crystal  space group  system  expt.  method  remark  result
tetragonal Tl9SbTe6 (121) surface  I4  -  -  r2SCAN+rVV10  perhaps lowered by a distortion  specific surface energy 0.37 J m-2
orthorhombic yttrium scandate  Ibca  -  -  r²SCAN  -  average volume per atom 13.4 Å³ per atom
hexagonal Ca-Al compound CaAl5 (21-32) surface  P6/mmm  -  -  r2SCAN+rVV10  -  specific surface energy 1.00 J m-2
tetragonal Heusler Rh2FeSn (213) surface  -  -  -  r²SCAN  -  specific surface energy 1.69 J m-2
Mn3Cr2Si3O12  Ia-3d  -  -  r2SCAN+U  -  elastic shear modulus 78 GPa; tensile modulus 204 GPa
Hf5MoN6  C2/m  -  -  r²SCAN  -  bulk elastic modulus 284 GPa
tetragonal Sr15HgCo8Nb8O48  I-4  -  -  r2SCAN+U  -  mass per unit volume 6.21 g/cc; E_compound − E_competing phases 19 meV per atom
monoclinic Ca6Si2O  P21/c  -  -  r²SCAN  -  bulk elastic modulus 36 GPa
cubic nickel gallium germanide NiGaGe (100) surface  F-43m  spin-restricted  -  r²SCAN  -  specific surface energy 1.50 J m-2
gamma-TeO2  P212121  -  volume = 15.23 Å³/atom (diffraction)  HSE  -  average volume per atom 16.5 Å³ per atom
monoclinic KTlCO3  C2/c  -  -  HSE  -  calculated Eg 4.51 eV
tetragonal Li-Pd-In compound LiPdIn4  I4/mcm  -  -  r2SCAN+rVV10  -  average volume per atom 20.8 Å³ per atom
orthorhombic calcium cobalt silicide CaCo2Si3 (100) surface  Cmcm  -  -  the study of adsorption in BEEF-vdW (on RPBE's structures)  -  BEEF-vdW ensemble uncertainty in the N adsorption energy 0.31 eV
trigonal Ti-Ni-Ga compound Ti3Ni4Ga2 (11-20) surface  P-3m1  -  -  r²SCAN  -  fluorine adsorption energy calculated with the r²SCAN functional -2.809 eV
Sb4SiTe7  P-3m1  -  -  optB86b-vdW  -  heat of formation -0.07 eV atom⁻¹
trigonal Mg2Al2Se3S2  P-3m1  -  -  evGW0  -  calculated Eg 3.33 eV
rhombohedral lanthanum nickel osmium oxide La2NiOsO6  R-3  -  -  r²SCAN  -  elastic shear modulus 67 GPa; tensile modulus 179 GPa
LaPdIn4  Cmcm  (010) surface  -  r²SCAN  -  specific surface energy 0.84 J m-2
tetragonal Sm-Ga-Bi compound Sm5Ga2Bi  I4/mcm  -  -  r²SCAN  4f moments left out  largest site-resolved magnetic moment 0.07 μB; μ0M 0.00 T; absolute spin polarisation at the Fermi level 0.00 %
BaSBr  Immm  -  -  an estimate of Ce³⁺'s light (PBEsol ΔSCF and a learned potential's force constants)  -  estimated Stokes shift of the Ce³⁺ emission 0.38 eV; predicted full width at half maximum of each of the two Ce³⁺ emission sub-bands at 300 K 240 meV
orthorhombic zinc metasilicate  Cmme  -  -  r2SCAN+U, scaled to measurement  -  r²SCAN+U emission energy Eem of Mn²⁺ 2.04 eV
tetragonal barium magnesium titanium oxide Ba2MgTi3O9  P4/mmm  -  -  r2SCAN+rVV10  -  energy of the next band above the CBM at the same k-point, relative to the CBM 0.05 eV; minimum splitting between the top two valence bands near the VBM 0.00 eV; smallest principal effective mass of holes 2.11 m_e; hole effective mass in the heaviest direction 2.39 m_e; depth of the highest opposite-spin valence state below the valence band maximum 0.00 eV; energy separation to the next band at the valence band maximum 0.11 eV
trigonal Np-Rh-Zn compound NpRh3Zn2  P-3m1  -  -  r²SCAN  -  average volume per atom 15.4 Å³ per atom
monoclinic Ni8Si2P (20-1) surface  C2/m  spin-restricted  -  r²SCAN  -  specific surface energy 2.16 J m-2
orthorhombic gallium monoxide  Imm2  -  -  HSE  -  calculated minimum vertical gap between the valence and conduction bands 2.84 eV; calculated electronic band gap Eg with SOC included 2.82 eV
tetragonal lead titanium oxide Pb3Ti2O7  I4/mmm  -  -  r²SCAN  -  average volume per atom 13.3 Å³ per atom
cubic trinickel silicide  Pm-3m  neutral vacant Ni site, Ni-rich regime  -  r²SCAN  -  formation enthalpy 1.55 eV
hexagonal Y-Sc-Al compound YScAl (10-11) surface  P63/mmc  -  -  r²SCAN  -  E_vac − EF 2.99 eV
orthorhombic rubidium mercury selenide Rb2Hg3Se4 (010) surface  Ibam  -  -  r2SCAN+rVV10  -  VBM depth below vacuum 5.07 eV
orthorhombic titanium germanide Ti5Ge (131) surface  Cmmm  -  -  r²SCAN  -  specific surface energy 1.87 J m-2
LaMgSi2  I41/amd  (116) surface  -  r²SCAN  -  specific surface energy 0.96 J m-2
Hf(CN2)2  Pbcn  (010) surface  -  r2SCAN+rVV10  -  specific surface energy 0.66 J m-2